LaPdSi3 (I4mm): theory against experiment

Electron-phonon coupling: calculated: linear response in r2SCAN 0.41; linear response in PBEsol 0.39 | lab: 0.51 (polycrystal, by McMillan's formula, from Tc and Debye temperature)
Band gap: calculated: r2SCAN 0.00 eV; PBE 0.00 eV; r2SCAN+rVV10 0.00 eV | lab: 0 eV (BaNiSn3 type, a metal, no gap)
Debye temperature: calculated: r2SCAN 393 K | lab: 397 K (tetragonal BaNiSn3-type, powder, calorimetric, specific heat)
Superconducting temperature: calculated: anisotropic Eliashberg theory in PBEsol 0.4 K; isotropic Eliashberg theory in r2SCAN 0.4 K; anisotropic Eliashberg theory in r2SCAN 0.5 K; isotropic Eliashberg theory in PBEsol 0.3 K | lab: 2.6 K (BaNiSn3 type)